{"compound": "L12 trinickel silicide", "method": "revPBE+D3", "cell parameter a [Å]": 3.446, "experiment": "a = 3.5 Å (L1_2)"}
{"compound": "CeRu4Sb12", "space_group": "Im-3", "method": "rVV10", "polycrystalline shear modulus G [GPa]": 51.7, "E (polycrystalline average) [GPa]": 129, "isotropic Poisson ratio ν": 0.253, "c11 [GPa]": 180, "c12 [GPa]": 40.9, "c13 [GPa]": 40.9, "experiment": "C11 = 155 GPa (filled skutterudite, single crystal, 4.2 K, ultrasonic phase comparison)"}
{"compound": "X2-Y2SiO5", "space_group": "C2/c", "system": "on the r2SCAN+D4 structure", "method": "r2SCAN", "electronic dielectric constant": 3.31, "experiment": "electronic permittivity = 3.12 (middle principal value, infrared generalized ellipsometry)"}
{"compound": "FeSi-type OsSi", "space_group": "P213", "method": "HSE06+D3", "cell parameter a [Å]": 4.683, "experiment": "a = 4.728 Å (powder)"}
{"compound": "chalcopyrite cadmium silicon arsenide", "method": "vdW-DF-cx", "mean atomic volume [Å³/atom]": 24}
{"compound": "PtPb", "space_group": "P63/mmc", "method": "rVV10", "mean atomic volume [Å³/atom]": 24, "experiment": "volume = 21.49 Å³/atom (diffraction)"}
{"compound": "xenotime-type lutetium phosphate", "method": "BLYP", "cell parameter a [Å]": 6.931, "lattice parameter c [Å]": 6.050, "experiment": "a = 6.792, c = 5.954 Å (zircon)"}
{"compound": "Ba2CuTeO6", "space_group": "C2/m", "method": "vdW-DF-cx", "mean atomic volume [Å³/atom]": 14, "experiment": "Ba2CuTeO6 (I4/m): volume = 13.50 Å³/atom (diffraction)"}
{"compound": "galena (lead sulfide)", "space_group": "Fm-3m", "method": "HSE06", "cell parameter a [Å]": 5.964, "experiment": "a = 5.94 Å (cubic)"}
{"compound": "orthorhombic Sr2Bi2O5", "space_group": "Pnma", "method": "r²SCANh", "mean atomic volume [Å³/atom]": 19}
{"compound": "Ag", "space_group": "Fm-3m", "method": "r2SCAN", "E_coh [eV atom⁻¹]": 2.87, "experiment": "cohesive energy = 284.9 kJ/mol"}
{"compound": "cubic Ba4Au3Ge20", "space_group": "Pm-3n", "method": "AM05", "mean atomic volume [Å³/atom]": 23, "experiment": "volume = 23.32 Å³/atom (diffraction)"}
{"compound": "C14 HfAl2", "space_group": "P63/mmc", "method": "r²SCAN0", "ΔH_f [eV atom⁻¹]": -0.6}
{"compound": "YB6", "space_group": "Pm-3m", "method": "r²SCAN+D4", "cell parameter a [Å]": 4.078, "experiment": "a = 4.113 Å (cubic, CsCl type)"}
{"compound": "orthorhombic TlTaS3", "space_group": "Pnma", "system": "at the r²SCAN equilibrium geometry", "method": "HISS", "computed minimum vertical gap between the valence and conduction bands [eV]": 1.34, "experiment": "band gap = 0.78 eV (chain structure of edge-sharing double octahedra, powder, optical measurement)"}
{"compound": "orthorhombic Ba3P3O10Cl", "space_group": "Pca21", "method": "MS2", "ΔH_f [eV atom⁻¹]": -2.8}
{"compound": "B2 LaMg", "space_group": "Pm-3m", "method": "optB86b-vdW", "ΔH_f [eV atom⁻¹]": -0.1, "experiment": "formation enthalpy = -24.3 kJ/mol (298 K)"}
{"compound": "Tl2Cu2SnS4", "space_group": "Ibam", "method": "r²SCAN0", "mean atomic volume [Å³/atom]": 23, "experiment": "volume = 22.58 Å³/atom (175 K, diffraction)"}
{"compound": "CsCl-type thallium iodide", "method": "LAK", "TO(Γ) frequency [cm-1]": 21.9, "experiment": "zone-centre TO phonon = 52 cm⁻¹ (CsCl type)"}
{"compound": "tetragonal Na2MnGe2Se6", "space_group": "I4/mcm", "method": "vdW-DF3-opt2", "ΔH_f [eV atom⁻¹]": -0.5}
{"compound": "orthorhombic PbAlO(BO3)", "space_group": "Pnma", "method": "HSEsol", "ΔH_f [eV atom⁻¹]": -2.5}
{"compound": "B2 zirconium cobalt", "method": "r²SCAN+D4", "magnetic moment [μB/atom]": 0.5}
{"compound": "cubic Nb3Au", "space_group": "Pm-3n", "method": "MS2", "cell parameter a [Å]": 5.190, "experiment": "a = 5.21 Å (A15)"}
{"compound": "iron pyrite (FeS2)", "method": "r²SCAN+rVV10", "magnetic moment [μB/atom]": 0.0}